| formula | symmetry | system | method | result | lab value |
|---|---|---|---|---|---|
| half-Heusler TiIrSb | - | at 2 GPa | HISS | theoretical smallest valence-to-conduction band gap at the same k-point 2.879 eV | TiIrSb (F-43m) at ambient pressure: smallest direct gap 2.4 eV (powder, diffuse reflectance) |
| MgCeSn | I4/mmm | +1% biaxial strain in the (100) plane | HSE06 hybrid DFT | density of states within about 0.2 eV of the Fermi energy 0.322 states/eV per atom; DOS spin polarization near EF 18.41 %; maximum local spin moment 1.053 μB; strain energy 1.631 meV/atom; avg. in-plane stress (+ = tension) 0.958 GPa | unstrained MgCeSn (Pnma): ordered moment 1.45 μB (for Ce, 2 K, neutron powder diffraction) |
| GeSi4 | No. 12 | - | GGA-PBEsol | V/N 20.5 Å³/atom | - |
| ScTa3Zr2 | No. 189 | - | optB88-vdW | density of states within about 0.2 eV of the Fermi energy 1.339 states/eV per atom | - |
| Mg2CdSc6In3 | No. 12 | ε_biax = +1.2% in the (100) plane | r2SCAN meta-GGA | length of lattice vector a 10.58 Å; b lattice parameter 6.565 Å; c 7.860 Å; crystal density 4.742 g/cm^3; ⟨dNN⟩ 3.106 Å; minimum distance from Cd to its nearest neighbors 3.102 Å | - |
| Hf3ZrO8 | P2/m | - | vdW-DF3-opt2 | me* 0.93 mₑ | - |
| ScFeO3 | Amm2 | on the lattice of TiFeO3 | GGA-PBEsol | density of states within about 0.2 eV of the Fermi energy 0.482 states/eV per atom; DOS spin polarization near EF -65.17 %; maximum local spin moment 3.120 μB | unstrained ScFeO3 (R3c): ordered moment 3.71 μB (for Fe, roughly, at 5 K) |
| MoIr3 | P63/mmc | +1.5% biaxial strain in the (0001) plane | r²SCAN-L | theoretical band gap 0.00 eV | - |
| SrMgC2O6 | R-3 | -2% biaxial strain in the (0001) plane | GGA-PBEsol | lowest zone-center optical phonon frequency (negative if imaginary) 97.02 cm^-1; average electronic part of the relative permittivity 2.776; direction-averaged n(0) 1.666; Δn (ne − no) -0.169 | - |
| Nb2Ti2CN3 | No. 6 | - | SevenNet-l3i5 (machine-learned potential) | formation energy -1.02 eV/atom | - |
| Ti3C2N | No. 139 | - | HSE06 hybrid DFT | formation energy -1.34 eV/atom | - |
| InBiO4 | C2/c | - | r²SCAN+rVV10 | formation energy -1.32 eV/atom | - |